| Crystal | Space group | Case | Theory | E_form [eV/atom] | lab value |
|---|---|---|---|---|---|
| GaNdTe2 | P2_1/m | - | r2SCAN meta-GGA | -1.16 | - |
| NaErTi2O6 | Pmc21 | - | r2SCAN meta-GGA | -3.37 | - |
| Ti4ZrPb5O15 | Cmm2 | - | HSEsol | -2.48 | - |
| TlPt5As | P4/mmm | - | DFT (PBEsol) | -0.14 | - |
| FeSe2 | P1 | - | r2SCAN meta-GGA | -0.15 | FeSe2 (Pnnm): formation enthalpy = -108.7 kJ/mol (powder, 298.15 K, assessed thermochemical data) |
| SrNi2Ge | P63/mmc | - | r2SCAN meta-GGA | -0.42 | - |
| NiZn4 | I4/m | - | r2SCAN meta-GGA | -0.14 | - |
| Sn16TiCa47O16 | I4/mmm | - | r2SCAN meta-GGA | -1.78 | - |
| CuNiCoS4 | Imma | - | r2SCAN+rVV10 | -0.51 | - |
| ζ-V4C3 | - | - | r2SCAN meta-GGA | -0.58 | - |
| Co3Sc2Si | P6_3/mmc | - | r2SCAN+rVV10 | -0.52 | - |
| orthorhombic MoSrO3 | - | - | r2SCAN meta-GGA | -2.64 | MoSrO3 (Pm-3m): formation enthalpy = -306 kcal/mol, or -2.65 eV/atom (298 K) |
| W5La36SbO72 | P-1 | - | DFT (PBEsol) | -3.26 | - |
| Bi2Y4O | I4/mmm | - | r2SCAN meta-GGA | -1.45 | - |
| MgBe2Te3 | Cmc21 | - | r2SCANh | -0.67 | - |
| TaNaO3 | Pnma | - | r2SCAN meta-GGA | -2.70 | formation enthalpy = -1378 kJ/mol (orthorhombic perovskite, powder, 298 K, oxide melt solution calorimetry with thermochemical cycle) |
| AsSe2 | C2 | - | vdW-DF3-opt2 | -0.08 | - |
| Tb4Sb3Te | Pm-3m | - | r2SCAN+rVV10 | -1.50 | - |
| AlNbB4 | P6/mmm | - | r2SCAN+rVV10 | -0.42 | - |
| Ta2Ti2C3 | C2/m | - | r2SCAN meta-GGA | -0.85 | - |
| IrHf23N12 | Pmm2 | spin-restricted | r2SCAN meta-GGA | -1.28 | - |
| TaFePd6 | P4/mmm | - | r2SCAN meta-GGA | -0.32 | - |
| CoAl15Sn8O32 | P1 | - | r2SCAN meta-GGA | -2.58 | - |
| DyKS2 | P6_3/mmc | - | r2SCAN meta-GGA | -2.19 | - |